Calculated properties

| compound | symmetry | system | method | remark | result | experiment |
|---|---|---|---|---|---|---|
| A15 Nb$_{3}$Ga | - | substitutional tin on the gallium site, 1 out of 8 | rev-vdW-DF2 | - | electronic density of states near the Fermi level (within about 0.4 eV) 1.247 states/eV per atom | - |
| trigonal Te | P3$_{1}$21 | - | PBE | - | unit-cell edge length a 4.512 Å; c 5.959 Å; ρ$_{calc}$ 6.051 g/cm3; avg. NN distance r$_{NN}$ 2.892 Å; Te–neighbour distance averaged over the 2 closest atoms 2.892 Å | a = 4.45, c = 5.91 Å (298 K), density = 6.25 g/cm³ (hexagonal-rhombohedral) |
| trigonal ordered GaP$_{0.5}$As$_{0.5}$ | P3m1 | - | HSE06@PBE | - | calculated band gap 1.5 eV | GaP0.5As0.5 (alloy, F-43m): band gap = 2.0 eV (300 K) |
| rhombohedral PtTe | R-3m | (10-11) facet, film thickness 13.5 Å | PBEsol | - | electronic density of states near the Fermi level (within about 0.2 eV) 0.543 states/eV per atom | - |
| rhombohedral NaAlSSe | R3m | (11-20) facet, film thickness 9.0 Å | PBE | doubtful: it includes the strain energy of another functional's geometry | γ$_{surf}$ 0.4 J/m² | - |
| WTe2 | - | neutral Te-on-W antisite in a sheet, 36-atom cell, W-rich | PBEsol | - | defect formation enthalpy ΔH$_{f}$ 3.5 eV | - |
| W2S3Se | Cm | sheet, 2 layers | HSE06 | doubtful | ionization potential 5.2 eV | - |
| monoclinic Cu$_{3}$Al$_{2}$ | C2/m | (001) facet, film thickness 4.3 Å | PBE | - | γ$_{surf}$ 1.4 J/m² | - |
| trigonal Sc$_{2}$InAl$_{3}$N$_{6}$ | P31m | (10-10) facet, film thickness 4.9 Å | LDA | - | electron affinity χ 3.0 eV | - |
| tetragonal CsSrBrCl$_{2}$ | P4mm | - | PET-MAD-S 1.6 (machine-learned potential) | - | θ$_{D}$ from elastic constants 157.8 K | - |
| In2Ga2AlP5 | Cm | Ti substituting for In (site 1 of 2), 1 in 6 | SevenNet-0 (machine-learned potential) | - | energy of substitution -1.0 eV | - |
| Hf2TiCN2 | Imm2 | neutral C-on-N antisite (site 2 of 2), 30-atom cell, from the pure elements | WC | doubtful: it includes the strain energy of another functional's geometry | defect formation enthalpy ΔH$_{f}$ 2.2 eV | - |
| IrSi | - | slab model of the (100) surface, ca. 8 Å thick | optB86b-vdW | - | electronic density of states near the Fermi level (within about 0.2 eV) 0.647 states/eV per atom | - |
| tetragonal NaBi | P4/mmm | (110) facet, film thickness 14.4 Å | AM05 | - | γ$_{surf}$ 0.4 J/m² | - |
| Ti$_{2}$GaSi | - | slab model of the (010) surface, ≈10-Å-thick layer, indices in the ordered crystal's lattice basis | PBEsol | doubtful: a missing or small moment may come from starting with too little spin, or none | electronic density of states near the Fermi level (within about 0.2 eV) 1.082 states/eV per atom | - |
| trigonal Mg$_{2}$PCl | P3m1 | (11-20) facet, film thickness 5.9 Å | HSE06@PBE | - | ionization potential 5.4 eV | - |